Computed values

fluorite-type strontium fluoride by r²SCAN -> volume 16.2 Å³ per atom; vs lab value: volume = 16.26 Å³/atom (diffraction)
AgFeAs (0 0 1) (P4/nmm), 6.0 Å film by PBE (remark: doubtful) -> work function 3.55 eV
CoCu (0 0 1) (P2/m), 18.2 Å film by PBEsol -> work function 5.02 eV
CuAu-type NaBi by r²SCAN -> formation energy -0.38 eV per atom; vs lab value: formation enthalpy = -15.6 kcal/mol (298 K)
ordered Bi₂Se₂.₅Te₀.₅ (C2/m), two-dimensional crystal, 1 layer by PBE+D3(BJ) -> cleavage energy 0.41 J/m²
ordered Cd₀.₅Hg₀.₅S (112̄0) (P3m1), 4.2 Å film by PBE -> surface energy 0.19 J/m²
FeNi₃O₄ (Pm3̄m) by PBE (remark: not the ground state) -> largest spin moment on one atom 3.816 μB, energy of mixing from FeO and NiO in the Fm-3m structure 4.672 meV/atom
TaWMo₂S₈ (Pmm2), point defect I_{S} (next to 1 Mo and 2 W), 1 in 16 by LDA -> density of states within about 0.4 eV of the Fermi level 0.258 states/eV per atom
Mn₂NiAu (1 1 0) (P4/mmm), 6.3 Å film by PBE -> magnetic moment 2.19 μB per atom
WGeSi (I4mm) by vdW-DF -> density of states within about 0.2 eV of the Fermi level 0.155 states/eV per atom, mean Fermi velocity 4.957 10⁵ m/s
B2 cerium monotelluride (1 1 0), 8.0 Å film by LDA -> surface energy 0.78 J/m²
BiSbSeTe₂ (Cm), point defect V_{Se}⁰ (6-fold site), 30-atom cell, from the pure elements by PET-OMat-S+D3(BJ) (machine-learned potential) -> formation energy 2.23 eV